AgAuF4 in I4/mcm, +1% biaxial strain in the (001) plane / DFT-PBEsol / mean atomic volume: 14.7 Å³ per atom; vs experimental value: unstrained AgAuF4 (I4/mcm): volume 15.12 Å³/atom (diffraction)
ScAlO3 (scandium orthoaluminate) in R3m, rhombohedral / MACE-MPA-0 (machine-learned potential) / mean atomic volume: 10.6 Å³ per atom; vs experimental value: ScAlO3 (Pnma): volume 9.30 Å³/atom (283 K, diffraction)
Ti3Nb2Al3 intermetallic in P6_3/mcm, hexagonal, +1.5% biaxial strain parallel to (10-10) / DFT-PBEsol / mean atomic volume: 17.2 Å³ per atom
Ba3Au2O6 (barium gold oxide) in I4/mmm, tetragonal / DFT (r2SCAN) / mean atomic volume: 16.9 Å³ per atom
Pd5NiGe3 (palladium nickel germanide) in Amm2, orthorhombic / TPSS / mean atomic volume: 14.5 Å³ per atom
LiCH3O3 in Pna21, at 4 GPa / r²SCAN+D3(BJ) / mean atomic volume: 8.0 Å³ per atom
MnZrSiO5 in P-1, triclinic / PBE+U / mean atomic volume: 13.4 Å³ per atom
Ge (germanium) / rev-vdW-DF2 / mean atomic volume: 24.2 Å³ per atom; vs experimental value: volume 22.63 Å³/atom (diffraction)
GaInPSb in R3m, rhombohedral, ε_[0001] = +0.8%, uniaxial / PET-MAD-S 1.6 (machine-learned potential) / mean atomic volume: 27.3 Å³ per atom
BaCdPF in P4/nmm, tetragonal, +4.5% biaxial strain parallel to (001) / MACE-MPA-0 (machine-learned potential) / mean atomic volume: 24.4 Å³ per atom
KMo3S3 (potassium molybdenum sulfide) in P6_3/m, hexagonal, -1.5% biaxial strain parallel to (0001) / PET-OMAD-S+D3(BJ) (machine-learned potential) / mean atomic volume: 18.2 Å³ per atom
CrS2 (chromium disulfide) in Fd-3m, cubic / PET-OMat-S (machine-learned potential) / mean atomic volume: 17.9 Å³ per atom